MnGa₄ (Im-3m), +3% strain applied along the [111] axis by SevenNet-0 (machine-learned potential) => ΔE vs. the undeformed cell 3.905 meV atom⁻¹, axial stress under uniaxial loading (tensile positive) 2.399 GPa
Li₂CrTe₂ (P-4m2) by HSE03 => calculated bandgap 0.00 eV
SnTiSi₂O₈ (I-4m2) by PBEsol => harmonic average of the effective mass of holes over crystal directions 1.927 m0, Voigt–Reuss–Hill shear modulus 96.97 GPa, VRH-averaged elastic modulus E 253.8 GPa, stiffness matrix element C11 390.7 GPa, stiffness matrix element C12 82.15 GPa
Mn₄N (tetramanganese nitride) (Pm-3m), -1.2% equibiaxial strain in (111) by PBEsol => volume per atom 9.9 Å3/atom; vs observed: unstrained Mn4N (Pm-3m): volume 11.57 Å³/atom (diffraction)
HfSnC2O8 (I-4m2), at 1.5 GPa by PET-OMat-S (machine-learned potential) => volume per atom 9.5 Å3/atom
BaAl₄ (I4/mmm), at a pressure of 6 GPa by r²SCAN => volume per atom 21.6 Å3/atom
V5P4Br4 (Cm) by LDA => volume per atom 17.1 Å3/atom
NaBaLaTeO₆ (F-43m) by r²SCAN => volume per atom 13.7 Å3/atom
ordered AlP₀.₅As₀.₅ (Cm) by PET-MAD-S 1.6 (machine-learned potential) => E_form -0.67 eV per atom
Cd7S5Se2 (R3m), -1.5% biaxial strain in the (0001) plane by MACE-MPA-0 (machine-learned potential) => volume per atom 26.9 Å3/atom
In3As2Sb (P3m1) by PET-OMat-S (machine-learned potential) => E_form -0.17 eV per atom
ZnSiN₂ (zinc silicon nitride) (R3m), -2.25% strain applied along the [11-20] axis by HSE06@PBE => calculated bandgap 2.16 eV
rock-salt scandium mononitride (Fm-3m), -0.8% strain applied along the [110] axis by WC => calculated bandgap 0.00 eV; vs observed: unstrained ScN (Fm-3m): band gap 0.9 eV
Ba₃Al₂In₂ (Immm) by rVV10 (remark: doubtful: it includes the strain energy of another functional's geometry) => E_form -0.32 eV per atom
InScN2 (P3m1) by PBEsol (remark: without LO-TO splitting) => top zone-centre optical mode 561 1/cm
HfSn3O8 (Pmmm), +4.5% biaxial strain in the (010) plane by PBEsol => ΔE vs. the undeformed cell 68.99 meV atom⁻¹, direction-averaged in-plane stress σip (positive for tension) 18.51 GPa
HfSnTe₄ (P-4m2) by MACE-MPA-0 (machine-learned potential) (remark: doubtful; without LO-TO splitting) => top zone-centre optical mode 114 1/cm
YSc₂In₂N₅ (Imm2) by PBEsol => electron effective mass 0.28 m0
ordered In₀.₂₅Ga₀.₇₅N (P6₃mc), [1-100]–[0001] shear strain: +3.38% by r²SCAN => ΔE vs. the undeformed cell 3.628 meV atom⁻¹, shear stress σs 2.787 GPa
ordered Ge₀.₆Si₀.₄ (R-3m), -1.2% equibiaxial strain in (0001) by Tersoff (force field) => volume per atom 21.1 Å3/atom
ordered Cd₀.₈Hg₀.₂Te (I-4), +2% equibiaxial strain in (001) by PBEsol => ΔE vs. the undeformed cell 3.283 meV atom⁻¹, direction-averaged in-plane stress σip (positive for tension) 0.758 GPa
rock-salt sodium bromide (Fm-3m), -1.2% equibiaxial strain in (001) by PBEsol => ρ 3.334 g/cm^3, average distance from each atom to its closest neighbor 2.931 Å, smallest first-neighbour distance of sodium 2.931 Å, largest Na–ligand distance in the first coordination shell 2.982 Å, strain perpendicular to the (001) plane 0.506 %; vs observed: unstrained NaBr (NaCl structure, Fm-3m): density 3.2 g/cm³
Li₂Co₃CuB (Fd-3m) by PBE => volume per atom 10.3 Å3/atom
PbHg₂SeTe₂ (Imm2) by PBEsol => E_form -0.14 eV per atom